RPBE predicts that BaSi2O5 in Pnma has an E_f of -2.78 eV/atom. Experiment gives BaSi2O5 (Pnma) a formation enthalpy of -2553 kJ/mol (298 K, calorimetry).
DFT-LDA gives Y5Si3 in P63/mcm, No. 193 a unit cell dimension a of 8.307 angstrom and a cell parameter along the c axis of 6.226 angstrom. Experiment gives Y5Si3 (P63/mcm) a = 8.403, c = 6.303 Å.
SCAN predicts that FeSi-type OsSi in P213 has a V/N of 13.2 Å³ per atom. Experimentally, it has a volume of 13.22 Å³/atom (diffraction).
BLYP predicts that IrSb3 in Im-3, No. 204 has a unit cell dimension a of 9.585 angstrom. Experiment gives it a = 9.253 Å.
r2SCAN0 predicts that PbBi2S4 in Pnma, No. 62 (remark: it relaxed far from the starting structure) has an E_f of -0.46 eV/atom.
HSE06 hybrid DFT gives SrFe12O19 in P63/mmc an E_f of -1.84 eV/atom.
PBE0 gives ZrAu2 in I4/mmm a spin moment per Zr atom of 0.22 μ_B.
DFT (PBEsol) gives cubic Laves phase ZrZn2 a magnetic moment per atom of 0.27 Bohr magnetons per atom. When it is measured, the saturation moment per atom is 0.04 μB (magnetization measurement).
AM05 gives CsAg5Te3 in P42/mnm, No. 136 a calculated E_gap of 0.00 eV.
LC-ωPBE gives delafossite AgInO2 in R-3m (on the r2SCAN structure) a calculated E_gap of 6.92 eV. Experimentally, AgInO2 (R-3m) has a band gap of 2.05 eV (3-layer polytype, powder, diffuse reflectance).
DFT (PBE) gives spinel Sn3N4 in Fd-3m, No. 227 an E_f of 0.25 eV/atom.
PBE0 gives wurtzite BeO in P63mc an isotropic modulus of rigidity of 167 GPa, an isotropic modulus of elasticity E of 402 GPa, an isotropic transverse contraction ratio of 0.206, an elastic stiffness constant C11 of 464 GPa, an elastic stiffness constant C12 of 128 GPa and an elastic stiffness constant C13 of 91.5 GPa. In the lab, it shows a shear modulus of 165.33 GPa (wurtzite, 298 K, Hill average of single-crystal elastic constants, ultrasonic pulse), a Young's modulus of 352 GPa (fibre, tensile modulus), a Poisson's ratio of 0.26 (ceramic, 99.5% BeO), a C11 of 460.6 GPa (single crystal, 300 K), a C12 of 126.5 GPa (single crystal, 300 K) and a C13 of 88.48 GPa (single crystal).
RPBE predicts that cubic SrF2 has an elastic stiffness constant C33 of 104 GPa, an elastic stiffness constant C44 of 23.3 GPa and an elastic stiffness constant C66 of 23.3 GPa. In experiments on it, the C44 is 31.8 GPa (single crystal).
optB88-vdW gives Bi2CdS4 in C2/m, No. 12 an E_f of -0.50 eV/atom.
AM05 gives ordered chalcopyrite ZnSnP2 an isotropic modulus of rigidity of 41.4 GPa, an isotropic modulus of elasticity E of 104 GPa, an isotropic transverse contraction ratio of 0.256, an elastic stiffness constant C11 of 107 GPa, an elastic stiffness constant C12 of 52.6 GPa and an elastic stiffness constant C13 of 52.4 GPa.
PET-OMat (a learned potential that was trained on PBE), at its own relaxed structure and not DFT's gives Heusler Fe2VSn a V/N of 13.4 Å³ per atom. Experimentally, Fe2VSn (Fm-3m) has a volume of 13.23 Å³/atom (diffraction).